Simulation summary

GFN1-xTB (tight binding) predicts that TiSi3C4 [R3m, rhombohedral] has a volume of 11.3 Å³/atom. r²SCAN gives Al5As3O3 [Pmm2, orthorhombic] a ΔEf of -1.53 eV atom⁻¹. HSE06 gives GaAl3N4 [P-43m, cubic] (-0.75% (111) biaxial strain) a calculated minimum direct energy gap of 4.638 eV. In the lab, Al0.75Ga0.25N (alloy, wurtzite, P63mc) shows a band gap of 5.25 eV (film, 300 K, deep-UV photoluminescence). PBEsol gives Ca2Cu [I4/mmm, tetragonal] an elastic modulus C33 of 45.84 GPa, an elastic modulus C44 of 15.13 GPa, a polarization-averaged intraband plasma energy of 4.727 eV, a Drude plasma frequency for light polarized in the basal plane of 4.665 eV, an unscreened plasma frequency along c of 4.848 eV and a ρ0λ averaged over transport directions of 12.78 10⁻¹⁶ Ω m². PBEsol gives AgCd2InO4 [I-42m, tetragonal] a B0 of 101 GPa. r²SCAN predicts that Y3HfZn4 [P4/mmm, tetragonal] has an electrical resistivity at 300 K of 65.8 uOhm cm. HSE06 gives YAlH6 [R-3m] (remark: doubtful: it includes the strain energy of another functional's geometry) a ΔEf of -0.17 eV atom⁻¹. MS-B86bl gives MgScZr2C [P4/mmm, tetragonal] a ΔEf of -0.36 eV atom⁻¹. r²SCAN predicts that Sr2Ru4Ge2AsP [Amm2, orthorhombic] (+2% (100) biaxial strain) (remark: doubtful) has an electronic DOS in a window of about ±0.2 eV centered on the Fermi energy of 0.433 states/eV per atom. PBEsol predicts that gamma-TiAl has a basal-plane resistivity due to electron-phonon scattering at room temperature of 16.32 uOhm cm, a phonon-induced electrical resistivity in the c direction at room temperature of 29.68 uOhm cm, an electron-phonon coupling constant λ of 0.426 and an electronic mean free path at room temperature of 5.170 nm. Experimentally, TiAl (phase not stated) has a resistivity of 48.5 μΩ cm (fused sample). PET-OMAD-S (machine-learned potential) predicts that α-cristobalite GeO2 [P41212] has a volume of 14.8 Å³/atom. Measurements on GeO2 (P42/mnm) find a volume of 9.26 Å³/atom (diffraction). r²SCAN predicts that Ba2RuTaO6 [Fm-3m, cubic] has an electronic DOS in a window of about ±0.2 eV centered on the Fermi energy of 0.338 states/eV per atom, a spin polarization around the Fermi energy of -99.83 % and a largest atomic spin magnetic moment of 0.680 μ_B.